Calculations on SrAg4In (F-43m) with rSCAN yield a formation enthalpy of -0.22 eV/atom.
Calculations on ordered Cd0.5Zn0.5Te (Cm) with SevenNet-0 (machine-learned potential) yield a volume per atom of 32.8 Å³ per atom.
With rSCAN, we obtain for RbSnH (P21/m) (remark: doubtful: it includes the strain energy of another functional's geometry) a formation enthalpy of -0.25 eV/atom.
Experiment gives unstrained TaAs (non-centrosymmetric body-centred tetragonal, I41md) a highest zone-centre phonon of 260.9 cm⁻¹ (single crystal, 300 K, polarized Raman scattering). With DFT-PBEsol, we obtain for TaAs (I41md) (+1.5% uniaxial strain along [001], other dimensions held) (remark: without LO-TO splitting) an ω_max(Γ) of 252 cm^-1.
Calculations on ordered In0.4Sc0.6N (C2/m) with DFT-r2SCAN yield a lowest optical phonon frequency at Γ (imaginary shown as negative) of 131.0 cm^-1.
Calculations on FeCo2PdN (P4/mmm) ([110], [001] shear strain component = +3.38%) with HSE12s yield a maximum site-projected spin moment of 3.318 μB.
With MACE-MPA-0 (machine-learned potential), we obtain for ordered Mg0.25Cd0.75Se (P-43m) a highest Γ-point phonon frequency of the simulation cell of 273.2 cm^-1.
Calculations on Ti2VZn (Cmmm) with DFT-PBEsol yield a D(E) averaged from about 0.4 eV below to about 0.4 eV above E_F of 1.372 states/eV per atom.
As measured, unstrained ZnTe (cubic, F-43m) has a band gap of 2.25 eV (300 K). Calculations on ZnTe (P6422) (-2.4% biaxial strain in the (11-20) plane) with GLLB-SC yield a calculated smallest direct gap of 0.664 eV.
With CAM-B3LYP, we obtain for Hg2Zn4S5Se (R3m) (-1% biaxial strain in the (0001) plane) a calculated smallest direct gap of 4.074 eV, an elastic strain energy of 1.809 meV atom⁻¹ and a mean biaxial stress (tension positive) of -1.300 GPa.
With BEEF-vdW, we obtain for HfReSe2Te2 (P-6m2) a volume per atom of 26.6 Å³ per atom.
With DFT-r2SCAN, we obtain for AlIn3S2Se4 (Cm) (remark: doubtful) a direction-averaged hole mass m_h (harmonic mean) of 0.523 m₀.
Calculations on Ba2CdO3 (Immm) with DFT-PBEsol yield a lowest optical phonon frequency at Γ (imaginary shown as negative) of -133.3 cm^-1, a one-third of the trace of the high-frequency dielectric tensor of 5.017 and a direction-averaged n(0) of 2.240.
With DFT-r2SCAN, we obtain for W2VMo3Cr2 (I4mm) a ρ_calc of 11.70 g/cm3, a mean NN distance of 2.631 Å, a lattice constant a of 4.334 Å, a unit-cell parameter c of 12.25 Å, an average distance from Mo to its 8 nearest neighbors of 2.671 Å and an average distance from V to its 8 nearest neighbors of 2.642 Å.
Calculations on NiCoAl (Cmcm) with PET-OMat-S (machine-learned potential) yield a shear modulus (VRH average) of 60.01 GPa, a VRH Young's modulus of 160.7 GPa, a Poisson's ratio (Voigt–Reuss–Hill average) of 0.339, a longitudinal acoustic velocity (polycrystalline average) of 5.985 km s⁻¹, a v_t (polycrystal) of 2.954 km s⁻¹ and a Debye characteristic temperature from elastic data of 435.6 K.
Calculations on η-AuSn4 (Ccce) (+1.5% [100] uniaxial strain) with DFT-r2SCAN yield a longest Au bond length in the first coordination shell of 2.902 Å and a mean transverse normal strain of -0.551 %.
With r2SCAN+SOC, we obtain for KAgAcScSe4 (P2/m) a volume per atom of 27.5 Å³ per atom.
With SevenNet-0 (machine-learned potential), we obtain for Ba2ZnF6 (P-3m1) (+0.75% [0001] uniaxial strain) a volume per atom of 15.4 Å³ per atom.
With PET-OMAD-S (machine-learned potential), we obtain for Sr3Ga2SnSi (Imm2) ([001], [100] shear strain component = +0.75%) (remark: without LO-TO splitting) an ω_max(Γ) of 277 cm^-1.
Calculations on ScAl2N3 (P3m1) (under 16 GPa pressure) with PET-MAD-S 1.6+D3(BJ) (machine-learned potential) yield a volume per atom of 10.8 Å³ per atom.
Calculations on Pt3Ni2Au (P4/mmm) (at 10 GPa) with HISS (remark: doubtful) yield a volume per atom of 13.9 Å³ per atom.
With DFT-PBEsol, we obtain for CdPbP2 (I-42d) an elastic stiffness constant C44 of 34.38 GPa, a Poisson's ratio (Voigt–Reuss–Hill average) of 0.308, a longitudinal acoustic velocity (polycrystalline average) of 3.887 km s⁻¹, a v_t (polycrystal) of 2.046 km s⁻¹ and a Debye characteristic temperature from elastic data of 228.5 K.
Calculations on HgZn3S2Te2 (R3m) with B1WC yield a calculated smallest direct gap of 0.155 eV.
With r2SCAN+rVV10, we obtain for GeSi3C3Sn (Pmm2) a D(E) averaged from about 0.2 eV below to about 0.2 eV above E_F of 0.159 states/eV per atom.
Calculations on Ba2AlTaO6 (Fm-3m) with DFT-r2SCAN (remark: without LO-TO splitting) yield an ω_max(Γ) of 782 cm^-1.
With HISS, we obtain for LaAlSeS (Pm) a v_t (polycrystal) of 2.919 km s⁻¹ and a Debye characteristic temperature from elastic data of 336.0 K.
With DFT-PBEsol, we obtain for GaB2N2P (I-4m2) a compression modulus of 214 GPa.
Calculations on SrPt4In (F-43m) with PET-OMat-S (machine-learned potential) yield a lowest optical phonon frequency at Γ (imaginary shown as negative) of 44.54 cm^-1.
Calculations on Sr9P5N (Cm) with DFT-HSE06 yield a volume per atom of 30.6 Å³ per atom.
With DFT-PBEsol, we obtain for Ru3Mo3N4 (P4mm) (in the Nb3Mo3N4 lattice) a magnetic moment of 0.14 μB/atom.
With DFT-r2SCAN, we obtain for ThTeF2 (Pmmn) (-1.6% [001] uniaxial strain) a lowest optical phonon frequency at Γ (imaginary shown as negative) of 65.52 cm^-1.
With DFT-r2SCAN, we obtain for cristobalite-type PNO (I212121) (+0.8% [100] uniaxial strain) a longest P bond length in the first coordination shell of 1.597 Å and a mean transverse normal strain of -0.025 %.